{"compound": "TbCo3Ga2", "space_group": "P6/mmm", "method": "r2SCAN", "electron occupation of the 5d subshell per terbium atom": 2.3, "occupied Tb 5d band center relative to the Fermi level [eV]": -2.79, "electron occupation of the 3d subshell per cobalt atom": 7.8, "occupied Co 3d band center relative to the Fermi level [eV]": -2.36, "electron occupation of the 4s subshell per gallium atom": 1.1, "occupied Ga 4s band center relative to the Fermi level [eV]": -7.34}
{"compound": "Zn2Ni3La2", "space_group": "C2/m", "method": "r2SCAN", "avg. Bader vol. (La) [Å³]": 24.1, "avg. Bader vol. (Ni) [Å³]": 18.1, "avg. Bader vol. (Zn) [Å³]": 18.2}
{"compound": "AgBaF6", "space_group": "P-1", "method": "r2SCAN", "DOS effective mass m_d* of the conduction band [mₑ]": 9.8, "conduction-band effective DOS at 300 K [cm⁻³]": 7.7e+20, "energy offset of the next same-spin conduction band [eV]": 0.29, "hole effective mass m_p* [mₑ]": 25, "effective hole mass for density of states calculations [mₑ]": 21, "effective density of states for holes at T = 300 K [cm⁻³]": 2.4e+21}
{"compound": "Zn3Ca", "space_group": "R-3m", "method": "r2SCAN", "interband imaginary permittivity ε″ at 3 eV": 7.8, "interband imaginary permittivity ε″ at 5 eV": 5.4}
{"compound": "CrBeEr3S7", "space_group": "P63", "method": "r2SCAN", "avg. Bader vol. (Er) [Å³]": 14.9, "avg. Bader vol. (Be) [Å³]": 2.0, "avg. Bader vol. (Cr) [Å³]": 9.3, "avg. Bader vol. (S) [Å³]": 25.4}
{"compound": "LaTlSe2", "space_group": "P63/mmc", "method": "r2SCAN+rVV10 shifted to the HSE06 gap", "n_o(589 nm)": 2.87, "n (E ∥ c, λ = 589 nm)": 2.90}
{"compound": "ZnPd2Ca3", "space_group": "Pnma", "method": "r2SCAN", "ρ × λ (worst axis) [×10⁻¹⁶ Ω m²]": 33.1}
{"compound": "IrInBa2O6", "space_group": "Fm-3m", "method": "r2SCAN", "Ba 5d partial density of states at the Fermi level per eV per Ba atom": 0.080, "In 5s partial density of states at the Fermi level per eV per In atom": 0.002, "In 5p partial density of states at the Fermi level per eV per In atom": 0.038, "Ir 5d partial density of states at the Fermi level per eV per Ir atom": 2.19, "O 2p partial density of states at the Fermi level per eV per O atom": 0.27}
{"compound": "PuCuH2Cl8", "space_group": "P-1", "method": "r2SCAN+rVV10", "atomic volume [Å3/atom]": 23.2}
{"compound": "CuPd7", "space_group": "Fm-3m", "method": "r2SCAN", "remark": "metallic, and in good metals electrons carry most of the heat", "electronic thermal conductivity LσT at 300 K (Wiedemann–Franz) [W/(m·K)]": 76, "K/μ": 3.11, "speed of sound (longitudinal) [km s⁻¹]": 4.72, "transverse elastic wave velocity v_t [km s⁻¹]": 2.24, "Debye sound velocity v_D [km s⁻¹]": 2.52, "θ_Debye [K]": 307, "minimal lattice thermal conductivity (k_min) [W/(m·K)]": 0.86}
{"compound": "KNiAs", "space_group": "C2/m", "method": "r2SCAN+rVV10", "atomic volume [Å3/atom]": 24.4}
{"compound": "CoFeY", "space_group": "P-6m2", "method": "r2SCAN", "bulk modulus K [GPa]": 108}
{"compound": "Sr2CaPd4Sb3", "space_group": "P-4m2", "method": "r2SCAN", "absolute value of the nuclear quadrupole coupling constant of calcium [MHz]": 3.47, "highest pure quadrupole resonance frequency of calcium [MHz]": 0.744}
{"compound": "Pd7MgAs2Te2", "space_group": "I4/mmm", "method": "r2SCAN", "electron occupation of the 5s subshell per tellurium atom": 1.8, "occupied Te 5s band center relative to the Fermi level [eV]": -11.58, "electron occupation of the 5p subshell per tellurium atom": 4.1, "occupied Te 5p band center relative to the Fermi level [eV]": -3.38}
{"compound": "RuCo2ScC", "space_group": "P4/mmm", "method": "r2SCAN", "elastic constant C11 [GPa]": 346, "elastic constant C12 [GPa]": 135, "elastic constant C13 [GPa]": 103, "elastic constant C33 [GPa]": 468, "elastic constant C44 [GPa]": 102, "elastic constant C66 [GPa]": 88.2}
{"compound": "orthorhombic SiSe2", "method": "GW (G₀W₀@r2SCAN)", "computed band gap [eV]": 3.49, "experiment": "SiSe2 (phase not stated): band gap = 2.4 eV"}
{"compound": "Pt2Ti2GeSi", "space_group": "Pm", "method": "r2SCAN", "atomic volume [Å3/atom]": 17.2}
{"compound": "ErAu4", "space_group": "I4/m", "method": "r2SCAN", "avg. Bader vol. (Er) [Å³]": 13.7, "avg. Bader vol. (Au) [Å³]": 20.0}
{"compound": "Al12NbZr3", "space_group": "P4mm", "method": "r2SCAN", "average net Bader charge per Zr atom [e]": 0.80, "average net Bader charge per Nb atom [e]": -0.38, "average net Bader charge per Al atom [e]": -0.17}
{"compound": "RhYP", "space_group": "I41md", "method": "r2SCAN", "electron occupation of the 4d subshell per yttrium atom": 2.0, "occupied Y 4d band center relative to the Fermi level [eV]": -2.84, "electron occupation of the 4d subshell per rhodium atom": 8.4, "occupied Rh 4d band center relative to the Fermi level [eV]": -2.86, "electron occupation of the 3p subshell per phosphorus atom": 3.7, "occupied P 3p band center relative to the Fermi level [eV]": -3.99}
{"compound": "Sc2ZrZn9", "space_group": "R-3m", "method": "r2SCAN", "heat of formation [eV per atom]": -0.31}
{"compound": "chalcopyrite ZnGeP2", "space_group": "I-42d", "method": "r2SCAN", "avg. Bader vol. (Zn) [Å³]": 14.4, "avg. Bader vol. (Ge) [Å³]": 16.6, "avg. Bader vol. (P) [Å³]": 24.3}
{"compound": "Cu4LaP3", "space_group": "P4/mmm", "method": "r2SCAN", "La 5d partial density of states at the Fermi level per eV per La atom": 0.34, "La 4f partial density of states at the Fermi level per eV per La atom": 0.10, "Cu 3d partial density of states at the Fermi level per eV per Cu atom": 0.18, "P 3p partial density of states at the Fermi level per eV per P atom": 0.48}
{"compound": "Ga3Nb2Ta4C3", "space_group": "C2/c", "method": "r2SCAN", "avg. Bader vol. (Ta) [Å³]": 13.8, "avg. Bader vol. (Nb) [Å³]": 13.5, "avg. Bader vol. (Ga) [Å³]": 18.7, "avg. Bader vol. (C) [Å³]": 11.0}
{"compound": "AlHf4C2Te", "space_group": "P-6m2", "method": "r2SCAN", "bulk modulus K [GPa]": 145}
{"compound": "C6H8Na2O11S2", "space_group": "P-1", "method": "r2SCAN+rVV10", "atomic volume [Å3/atom]": 9.6, "experiment": "volume = 10.00 Å³/atom (100 K, diffraction)"}
{"compound": "C13H10F2N2O3", "space_group": "P-1", "method": "r2SCAN+rVV10", "heat of formation [eV per atom]": -0.38}
{"compound": "Zr4Cu2O", "space_group": "Fd-3m", "method": "r2SCAN", "average net Bader charge per Zr atom [e]": 1.05, "average net Bader charge per Cu atom [e]": -1.35, "average net Bader charge per O atom [e]": -1.50}
{"compound": "Au5Ag4Pd2", "space_group": "C2/m", "method": "r2SCAN", "Re ε_r at 633 nm wavelength": -9.9, "dielectric loss factor ε″ at 633 nm wavelength": 11}
{"compound": "Rh3LuB2", "space_group": "P6/mmm", "method": "r2SCAN", "avg. Bader vol. (Lu) [Å³]": 13.8, "avg. Bader vol. (Rh) [Å³]": 16.0, "avg. Bader vol. (B) [Å³]": 7.7}
{"compound": "Zr3P2", "space_group": "Pnma", "method": "r2SCAN", "interband imaginary permittivity ε″ at 3 eV": 13, "interband imaginary permittivity ε″ at 5 eV": 9.7}
{"compound": "UMoO5", "space_group": "C2/c", "method": "r2SCAN+U", "nearest-neighbour U–O distance [angstrom]": 1.89, "nearest-neighbour Mo–O distance [angstrom]": 1.93}